Q: What does HSE06@PBE give for Mg4GeSiO8 [P3m1] (+1.6% uniaxial strain along [0001], other dimensions held)?
A: The calculated direct band gap is 5.754 eV.

Q: What does DFT-PBEsol give for GdCo3B2 [P6/mmm] (+3% uniaxial strain along [0001], other dimensions held)?
A: The mean nearest-neighbour (NN) spacing is 2.225 Å, the d_min(B–first shell) is 2.096 Å and the largest B–ligand distance in the first coordination shell is 2.096 Å.

Q: What does MACE-MPA-0 (machine-learned potential) give for In2GaAl3Sb6 [Cm]?
A: The lowest zone-center optical phonon frequency (negative if imaginary) is 39.25 1/cm.

Task: estimate the DFT (LDA) result for tetragonal CsRb₃Cl₂Br₂ [I4/mmm, tetragonal].
Answer: calculated E_gap 4.34 eV

Q: What does DFT (LDA) give for hexagonal AgSn₃ [P6̄m2, hexagonal]?
A: The V/N is 23.1 Å3/atom.

Task: estimate the PET-OMat-S (machine-learned potential) result for cubic ZnIr [Pm3̄m, cubic].
Answer: shear modulus (VRH average) 84.40 GPa, E_VRH 222.6 GPa, elastic stiffness c11 274.9 GPa, elastic stiffness c12 169.1 GPa, elastic stiffness c44 115.4 GPa and Poisson's ratio (Voigt–Reuss–Hill average) 0.319

Q: What does DFT (LDA) give for monoclinic Mn₂Ni₄ZnGe [C2/m, monoclinic] (-1.2% uniaxial strain along [001])?
A: The density of states within about 0.2 eV of the Fermi energy is 0.453 states/eV per atom, the spin polarization ratio near the Fermi energy is 4.80 % and the largest atomic spin magnetic moment is 3.426 μB.

Q: What does DFT-PBE give for orthorhombic LuInO₃ [Pnma, orthorhombic]?
A: The calculated direct band gap is 2.564 eV.

Q: What does HSE06@PBE give for orthorhombic LiNa₅S₆ [Amm2, orthorhombic]?
A: The calculated E_gap is 1.72 eV.

Q: What does DFT-r2SCAN give for an atomically thin sheet of SnSSe (+0.75% uniaxial strain in its plane, at right angles to a shortest lattice vector) (remark: doubtful)?
A: The valence band maximum below the vacuum level is 6.70 eV.

Task: estimate the GFN1-xTB (tight binding) result for rhombohedral AlGa₃AsP₃ [R3m, rhombohedral].
Answer: V/N 22.4 Å3/atom

Q: What does DFT-PBE give for tetragonal In₂CuSn [P4/mmm, tetragonal]?
A: The density of states within about 0.2 eV of the Fermi energy is 0.438 states/eV per atom and the Fermi velocity averaged over the Fermi surface is 8.027 10⁵ m/s.

Q: What does DFT-PBEsol give for tetragonal Ca₂InSbO₆ [P4/mmm, tetragonal] (remark: doubtful: the gap is so narrow that the bands may be inverted)?
A: The orientationally averaged effective hole mass (harmonic average) is 0.614 m₀.

Q: What does DFT-PBE give for monoclinic GeSiO₄ [C2, monoclinic]?
A: The V/N is 15.9 Å3/atom.

Q: What does r2SCAN+rVV10 give for tetragonal MoN [I4/mmm, tetragonal]?
A: The density of states within about 0.2 eV of the Fermi energy is 0.469 states/eV per atom.

Task: estimate the DFT-PBE result for InVCSn [P3m1] (at 0.5 GPa).
Answer: density of states within about 0.2 eV of the Fermi energy 0.676 states/eV per atom, Fermi velocity averaged over the Fermi surface 2.804 10⁵ m/s, spin polarization ratio near the Fermi energy 38.50 % and largest atomic spin magnetic moment 0.588 μB

Q: What does DFT-PBEsol give for trigonal Ti₂CoCuSn₂ [P3m1, trigonal]?
A: The D_calc is 7.683 g/cm3, the mean nearest-neighbour (NN) spacing is 2.552 Å, the cell parameter a is 4.213 Å, the lattice parameter c is 6.406 Å and the average distance from the Ti site to its first coordination shell is 2.911 Å.

Task: estimate the DFT (LDA) result for trigonal Hg₆S₂Se₃Te [P3m1, trigonal].
Answer: elastic stiffness c44 12.27 GPa, Poisson's ratio (Voigt–Reuss–Hill average) 0.383, longitudinal sound speed in the polycrystalline material 3.057 km s⁻¹, v_t (polycrystal) 1.330 km s⁻¹ and Debye temperature Θ_D from the average sound velocity 148.0 K

Q: What does DFT-PBEsol give for an atomically thin sheet of InGaSe₂ (remark: doubtful)?
A: The electron affinity (EA) is 4.22 eV.

Task: estimate the BLYP result for orthorhombic GeSi₂O₆ [C222, orthorhombic] (+3% uniaxial strain along [001], other dimensions held).
Answer: calculated direct band gap 4.354 eV

Q: What does DFT-PBEsol give for orthorhombic InAlPAs [Pmm2, orthorhombic]?
A: The lowest zone-center optical phonon frequency (negative if imaginary) is 76.85 1/cm.

Task: estimate the PET-MAD-S 1.6 (machine-learned potential) result for orthorhombic CaSrSn₂Se₆ [Imm2, orthorhombic].
Answer: formation energy -1.01 eV atom⁻¹

Task: estimate the PET-MAD-S 1.6 (machine-learned potential) result for hexagonal SbNbC₂ [P6₃mc, hexagonal] (remark: doubtful: it relaxed to a cell whose proportions differ from the given one's by over 8%).
Answer: bulk modulus K 74 GPa

Q: What does r2SCAN+rVV10 give for tetragonal SbMnO₃ [I4mm, tetragonal]?
A: The net magnetization is 0.00 Bohr magnetons per atom.

Task: estimate the PBE0 result for trigonal SiGe₇ [P3m1, trigonal] (-3% uniaxial strain along [0001]) (remark: doubtful: the step to a band edge, which was taken from another method's bands, may not hold here).
Answer: calculated direct band gap 0.911 eV

Task: estimate the MACE-MPA-0 (machine-learned potential) result for orthorhombic Zr₃MoTi₄Si₈ [Pmm2, orthorhombic].
Answer: formation energy -0.50 eV atom⁻¹

Task: estimate the DFT-PBEsol result for Mn2IrCo [C2/m] (+3% biaxial strain in the (001) plane, other dimensions held) (remark: not the ground state).
Answer: mean nearest-neighbour (NN) spacing 2.487 Å, d_min(Mn–first shell) 2.444 Å and largest Mn–ligand distance in the first coordination shell 2.637 Å

Q: What does DFT-PBEsol give for monoclinic Th₃B₂C₃ [P2/m, monoclinic]?
A: The V/N is 15.4 Å3/atom.

Q: What does DFT-r2SCAN give for orthorhombic ZrPtSi₂ [Pmma, orthorhombic]?
A: The density of states within about 0.2 eV of the Fermi energy is 0.474 states/eV per atom.

Q: What does SCAN give for tetragonal ZnLu₂O₄ [I4/mmm, tetragonal]?
A: The orientationally averaged effective hole mass (harmonic average) is 0.709 m₀.

Task: estimate the revPBE result for fcc Ti.
Answer: elastic stiffness c44 58.20 GPa, Poisson's ratio (Voigt–Reuss–Hill average) 0.336, longitudinal sound speed in the polycrystalline material 5.833 km s⁻¹, v_t (polycrystal) 2.899 km s⁻¹ and Debye temperature Θ_D from the average sound velocity 371.6 K
As measured, Ti (P63/mmc) has a Debye temperature of 420 K (low-temperature value). As measured, Ti (hcp, P63/mmc) has a Poisson's ratio of 0.34 and a longitudinal speed of sound of 6021 m/s (polycrystal). As measured, Ti (phase not stated) has a transverse speed of sound of 3125 m/s (polycrystal, 293 K, isotropic, unbounded solid).

Q: What does DFT-PBEsol give for rhombohedral LaLuO₃ [R3̄c, rhombohedral] (at 12 GPa)?
A: The calculated E_gap is 3.73 eV.
Measurements on LaLuO3 (Pnma) find an optical gap of 5.6 eV (at an unstated temperature, on a single crystal).